First-principles data

Formula  Space group  Case  Method  Result  experiment
CaGeIn4S8  #160  -  r²SCAN+D3(BJ)  electronic DOS in a window of about ±0.4 eV centered on the Fermi energy 0.118 states/eV per atom  -
YScSb  #129  -  GGA-PBEsol  electronic DOS in a window of about ±0.4 eV centered on the Fermi energy 0.864 states/eV per atom  -
Sr3CaAu4Sb4  Fmm2  -  HSE06  electronic DOS in a window of about ±0.4 eV centered on the Fermi energy 0.173 states/eV per atom  -
AgAu2Cu9  #164  -  r²SCAN+SOC  electronic DOS in a window of about ±0.4 eV centered on the Fermi energy 0.259 states/eV per atom  -
Pt2InF8  #12  +3% equibiaxial strain in (010)  r²SCAN  electronic DOS in a window of about ±0.4 eV centered on the Fermi energy 0.212 states/eV per atom  -
ordered Sn0.4Ge0.6  #12  -  HSE06  electronic DOS in a window of about ±0.4 eV centered on the Fermi energy 0.025 states/eV per atom  -
ZrMoSi  #62  -  LDA  electronic DOS in a window of about ±0.4 eV centered on the Fermi energy 0.491 states/eV per atom  -
L12 PtNi3  Pm-3m  -  WC  electronic DOS in a window of about ±0.4 eV centered on the Fermi energy 1.550 states/eV per atom; DOS spin polarization near EF -48.86 %; maximum local spin moment 0.689 μB  -
pyrite-type osmium dioxide  -  -  vdW-DF3-opt2  electronic DOS in a window of about ±0.4 eV centered on the Fermi energy 0.543 states/eV per atom  -
CoIr3Ge4  Pm  -  r²SCAN  electronic DOS in a window of about ±0.4 eV centered on the Fermi energy 0.566 states/eV per atom; highest Γ-point phonon frequency of the simulation cell 275.6 cm-1; energy relative to the composition-weighted average of CoGe and IrGe in their Pnma forms 6.001 meV/atom  -
Mo3Pt  #10  -  BEEF-vdW  electronic DOS in a window of about ±0.4 eV centered on the Fermi energy 0.890 states/eV per atom  -
AlB2-type magnesium diboride  -  -  GGA-PBEsol  electronic DOS in a window of about ±0.4 eV centered on the Fermi energy 0.228 states/eV per atom; direction-averaged ωp 7.154 eV; ħω_p,ab 7.269 eV; Drude ħω_p (c-axis component) 6.919 eV; direction-averaged resistivity scaling figure of merit (ρ0λ) 8.892 10⁻¹⁶ Ω m²; basal-plane ρλ 8.306 10⁻¹⁶ Ω m²  plasma energy 6.3 eV (roughly, along c, from the spectral weight below 1.7 eV, at room temperature, by ellipsometry and reflectivity, on a single crystal), plasma energy 6.3 eV (in the basal plane, 295 K, ellipsometry and reflectivity)
NbWMoS6  #8  -  rVV10  electronic DOS in a window of about ±0.4 eV centered on the Fermi energy 0.342 states/eV per atom; energy relative to the composition-weighted average of W2MoS6 and Nb2MoS6 in their Cm forms 0.979 meV/atom  -
PdPt3Ni4Ge2Si2  #107  -  r²SCAN  electronic DOS in a window of about ±0.4 eV centered on the Fermi energy 0.185 states/eV per atom; highest Γ-point phonon frequency of the simulation cell 431.5 cm-1; energy relative to the composition-weighted average of Pt2Ni2GeSi and Pd2Ni2GeSi in their P4mm forms -1.478 meV/atom  -
CdZrZn  #129  -  HSEsol  electronic DOS in a window of about ±0.4 eV centered on the Fermi energy 0.405 states/eV per atom  -
Ag10SiGe  Imm2  -  HSE12  electronic DOS in a window of about ±0.4 eV centered on the Fermi energy 0.276 states/eV per atom; energy relative to the composition-weighted average of Ag5Si and Ag5Ge in their P-62m forms 0.512 meV/atom  -